Calculated properties

When GaSeI (C2/m) is calculated with rVV10, the average volume per atom is 31.9 Å³ per atom. When AlO (Immm) (constrained to the GaO lattice) is calculated with DFT-HSE06, the computed smallest valence-to-conduction band gap at the same k-point is 3.759 eV. We ran DFT-PBEsol on AgHg₂InS₄ (I4̄2m) and found that its incompressibility is 62 GPa. When Pt₃Ir₃GeSi₂ (P6̄2m) is calculated with PET-OMAD-S (machine-learned potential) (remark: without LO-TO splitting), the highest phonon wavenumber at q = 0 (without LO–TO splitting) is 414 cm-1. When Rb₂PtC₂ (P3̄m1) is calculated with rMS-RPBEl, the average volume per atom is 28.4 Å³ per atom. Experiment gives it a volume of 26.08 Å³/atom (diffraction). We ran DFT-PBEsol on KRb3Pd2H4 (Amm2) and found that its hole effective mass (harmonic mean over directions) is 1.651 m_e, its polycrystalline shear modulus in the Voigt-Reuss-Hill approximation is 8.67 GPa, its Hill Young's modulus E_H is 22.18 GPa, its largest normal-mode wavenumber at the simulation cell's Brillouin-zone center is 1703 cm-1, its energy of mixing ΔE_mix (reference states: Rb₂PdH₂ and K₂PdH₂, both in space group I4/mmm) is 3.217 meV/atom and its Poisson's ratio ν_H in the Hill approximation is 0.280. We ran DFT-PBEsol on TaZrVN₃ (P6̄) (constrained to the TaNbVN₃ lattice) and found that its electron-phonon resistivity at 300 K is 39.4 μΩ-cm. We ran DFT-HSE06 on MgZr3N (Pm-3m) and found that its density of states within about 0.2 eV of the Fermi energy is 0.397 states/eV per atom. We ran DFT-PBEsol on Hf₄CuGa (I422) (remark: without LO-TO splitting) and found that its highest phonon wavenumber at q = 0 (without LO–TO splitting) is 282 cm-1. When TiSiC2 (P-4m2) (+1.6% uniaxial strain along [100]) is calculated with DFT-PBEsol, the computed smallest valence-to-conduction band gap at the same k-point is 0.442 eV. When Ti6GaAs2 (P-62m) is calculated with r2SCAN+SOC, the heat of formation is -0.79 eV atom⁻¹. We ran PET-OMat-S (machine-learned potential) on SrAuZnSi₂ (F222) and found that its average volume per atom is 19.7 Å³ per atom. We ran DFT-r2SCAN on InGa₂N₃ (P3m1) (+2.4% biaxial strain parallel to (0001)) and found that its unit cell dimension a is 3.378 Å, its lattice constant c is 8.053 Å, its ρ_calc is 6.183 g cm⁻³, its average nearest-neighbor distance ⟨d_NN⟩ is 1.984 Å, its minimum first-shell coordination distance d_min of Ga is 1.927 Å and its first-shell Ga bond distance (max.) is 2.038 Å. When TiIr₇ (Fm3̄m) (+2% biaxial strain parallel to (001)) is calculated with HISS+SOC, the density of states within about 0.2 eV of the Fermi energy is 0.623 states/eV per atom, the E_strain is 22.29 meV/atom and the mean biaxial stress (tension positive) is 12.43 GPa. We ran DFT-r2SCAN on BaZnO₂ (P3₁21) (uniaxially strained by -3.6% along [0001], zero transverse strain) (remark: without LO-TO splitting) and found that its highest phonon wavenumber at q = 0 (without LO–TO splitting) is 652 cm-1. We ran DFT-HSE06 on Rb₂LaBiTe₂S₂ (P2/m) and found that its heat of formation is -1.27 eV atom⁻¹. When Tl2HSBr (P4mm) is calculated with DFT (LDA), the electron effective mass is 0.22 m_e. We ran rVV10 on In₂SnCl₂Br₂ (C2/m) and found that its heat of formation is -1.04 eV atom⁻¹. When MoSbAs (Cmc2₁) is calculated with PET-MAD-S 1.6 (machine-learned potential), the average volume per atom is 19.6 Å³ per atom. We ran DFT-r2SCAN on In₆GaAs₃Sb₄ (Cm) and found that its minimum first-shell coordination distance d_min of As is 2.492 Å and its first-shell As bond distance (max.) is 2.688 Å. When HfVI6 (C2/m) (-0.75% biaxial strain in the (0001) plane) is calculated with r2SCAN+D3(BJ), the unit cell dimension a is 7.160 Å, the b lattice parameter is 12.40 Å, the lattice constant c is 6.713 Å, the ρ_calc is 5.521 g cm⁻³, the average nearest-neighbor distance ⟨d_NN⟩ is 2.827 Å and the minimum first-shell coordination distance d_min of Hf is 2.840 Å. We ran DFT-HSE06 on NiCuIn₄ (P4/mmm) and found that its heat of formation is -0.13 eV atom⁻¹. We ran DFT-r2SCAN on Pb₇C₃ (Imm2) and found that its ρ_calc is 9.404 g cm⁻³, its average nearest-neighbor distance ⟨d_NN⟩ is 2.489 Å, its unit cell dimension a is 3.674 Å, its b lattice parameter is 3.729 Å, its lattice constant c is 38.31 Å and its average distance from the Pb site to the atoms in its nearest-neighbour shell is 2.713 Å. When HfZrMo3Cr (R3m) is calculated with MACE-MPA-0 (machine-learned potential), the largest normal-mode wavenumber at the simulation cell's Brillouin-zone center is 231.5 cm-1 and the energy of mixing ΔE_mix (reference states: Hf₂Mo₃Cr and Zr₂Mo₃Cr, both in space group R3̄m) is -0.463 meV/atom. When Cs2HgSe (Fm-3m) is calculated with DFT-r2SCAN, the lowest zone-center optical phonon frequency (negative if imaginary) is 39.71 cm-1. When Zr5Si (R32) (on the lattice of Ti5Si) is calculated with DFT-HSE06, the density of states within about 0.2 eV of the Fermi energy is 0.658 states/eV per atom. When Ga₂AlBi₃ (Pmm2) is calculated with PET-OMAD-S (machine-learned potential), the incompressibility is 40 GPa. We ran PET-OMAD-S (machine-learned potential) on Ti2Nb4N3 (Cm) (remark: without LO-TO splitting) and found that its highest phonon wavenumber at q = 0 (without LO–TO splitting) is 589 cm-1. We ran DFT-PBEsol on Cu₂InAlO₄ (C2/m) and found that its electron effective mass is 0.52 m_e. When Pb₄SbSe₂Br (I4/mmm) is calculated with PET-OMAD-S (machine-learned potential), the incompressibility is 42 GPa. When Ti₃W₂V (P4/mmm) is calculated with DFT-HSE06 (remark: not the ground state; doubtful: it relaxed to a cell whose proportions differ from the given one's by over 8%), the heat of formation is 0.16 eV atom⁻¹. We ran HISS on NaCuMgSnSe₄ (I4̄) and found that its computed energy band gap is 2.12 eV.